* TiMnAl2 (P4/mmm), (110) surface, 5.9 Å film: r²SCAN net magnetization 1.2 μB/atom
* NbRu2Fe (No. 123), (110) facet, 6.6 Å thick film: mBEEF (remark: doubtful: it includes the strain energy of another functional's geometry) surface energy per unit area 2.4 J/m²
* Li8Rh4AlGa3 (No. 215), substitutional mercury on the gallium site (HgGa), on 1 of 6 sublattice sites: r²SCAN substitution energy E_sub 1.0 eV
* Ti2RuZn (No. 123), substitutional gallium on the zinc site (GaZn), on 1 of 8 sublattice sites: GGA-PBEsol substitution energy E_sub -0.6 eV
* GaAl3B2P6 (C2), Te substituting for P (next to 2 Al and 2 B), 1 in 18: r²SCAN (remark: doubtful) substitution energy E_sub 1.7 eV
* Ba2PtNi (R3m), neutral Ni vacancy, 28-atom cell: PBEsol+DMFT largest long-lived d-shell local moment in the paramagnetic state 0.169 μ_B, instantaneous d-shell moment (maximum over sites) 0.952 μ_B
* Y5Au2Sb (No. 140): SCAN+rVV10 mean density of states in a window of roughly ±0.4 eV centred on E_F 0.775 states/eV per atom
* PtSiS, slab model of the (100) surface, roughly 9 Å in thickness, outermost S sites occupied by Te: N12-SX ionization energy 4.8 eV
* GaAl3N4 (No. 121), substitutional carbon on the nitrogen site (CN), on 1 of 20 sublattice sites: LDA theoretical widest DOS gap near the Fermi level E_F 2.500 eV, theoretical HOMO-LUMO gap 0.121 eV [lab value: Al0.75Ga0.25N (alloy, wurtzite, P63mc): band gap 5.25 eV (film, 300 K, deep-UV photoluminescence)]
* Rh6CoPt2, slab model of the (100) surface, thickness: approx. 11 Å, indexing: ordered cell: HSE theoretical VBM–CBM gap 0.0 eV
* orthorhombic Ca3Mn2O7 (No. 36), substitutional rhenium on the manganese site (ReMn), on 1 of 8 sublattice sites: OFR2 (remark: not the ground state) theoretical widest DOS gap near the Fermi level E_F 0.574 eV, theoretical HOMO-LUMO gap 0.000 eV [lab value: undoped Ca3Mn2O7 (Cmc21): band gap 1.29 eV (polycrystal, 295 K, diffuse reflectance)]
* Pt3Cu2Al2 (No. 160): r²SCAN mean density of states in a window of roughly ±0.4 eV centred on E_F 0.419 states/eV per atom
* Ga2Te5 (digallium pentatelluride) (No. 87), substitutional niobium on the tellurium site (NbTe) (3-fold site), on 1 of 20 sublattice sites: TASK net μ_spin per cell 0.989 μ_B, maximum local spin moment 0.861 μ_B
* MgPt2Si2 (No. 12), (010) facet, 13.7 Å thick film: WC work function φ 4.5 eV
* Ba2AuN (R3m), (11-20) surface, 6.0 Å film: r2SCAN+D4 electron affinity χ 1.9 eV
* Ta2Co12AlGa (No. 139): PBEsol+DMFT theoretical VBM–CBM gap 0.0 eV
* BaSbAs2 (No. 12): HSEsol theoretical VBM–CBM gap 0.0 eV
* Ba3Sc2WO9 (No. 164), neutral oxygen-site vacancy (VO) (next to 2 Sc), 30 atoms/cell: r2SCAN+rVV10 net μ_spin per cell 1.947 μ_B, maximum local spin moment 0.238 μ_B
* Pt2NiAgCu8 (No. 10), neutral nickel-on-platinum antisite defect (NiPt), 24-atom supercell, elemental reference states: HSE (remark: doubtful: it includes the strain energy of another functional's geometry) energy of formation 0.9 eV
* UCoP2 (No. 129), (100) facet, 7.3 Å thick film: BEEF-vdW net magnetization 0.4 μB/atom
* SnSi7Ge8 (Amm2): r²SCAN length of lattice vector a 7.948 Å, b 7.942 Å, c lattice constant 11.21 Å
* Ni (Fm-3m), Re substituting for Ni, 1 in 27: r²SCAN length of lattice vector a 3.493 Å, mean dopant–neighbour distance over the 12 closest atoms 2.473 Å, change in average atomic volume 1.483 %
* CeCr4Mn3O12 (No. 204): HLE17 (remark: not the ground state) mean density of states in a window of roughly ±0.4 eV centred on E_F 0.251 states/eV per atom, degree of spin polarisation around E_F 100 %, maximum local spin moment 3.984 μ_B
* Hf3ZrCo4Zn2 (No. 5): WC mean density of states in a window of roughly ±0.4 eV centred on E_F 0.857 states/eV per atom